Simulation summary

We ran revTPSS on K2HSCl in P2_1/m (same cell size and shape as K2HSBr) and found that its theoretical electronic band gap is 3.82 eV. When PtTe in R-3m is calculated with optB88-vdW, the frequency of the lowest Γ-point optical mode (negative values denote imaginary frequencies) is 85.01 cm-1. When BiBaO2I in I4mm is calculated with r²SCAN, the frequency of the lowest Γ-point optical mode (negative values denote imaginary frequencies) is 52.69 cm-1. When Zr3MgN in Pmmm is calculated with MACE-MPA-0 (machine-learned potential), the frequency of the lowest Γ-point optical mode (negative values denote imaginary frequencies) is 99.56 cm-1. When SrYPt2Zn2 in P-3m1 is calculated with WC, the theoretical electronic band gap is 0.00 eV. We ran rev-vdW-DF2 on SnInPd in F-43m and found that its formation energy is -0.40 eV atom⁻¹. When CuNiCoTa in Pmmm (same cell size and shape as TaRuNiCu) is calculated with GGA-PBEsol, the frequency of the lowest Γ-point optical mode (negative values denote imaginary frequencies) is 113.1 cm-1. When titanium(IV) selenide in P6_3mc (-1.6% biaxial strain parallel to (0001)) is calculated with HSE06+D3(BJ), the theoretical electronic band gap is 0.00 eV. Measurements on unstrained TiSe2 (1T, normal state (1x1x1), P-3m1) find a band gap of 0.07 eV (300 K, earlier equilibrium experiments).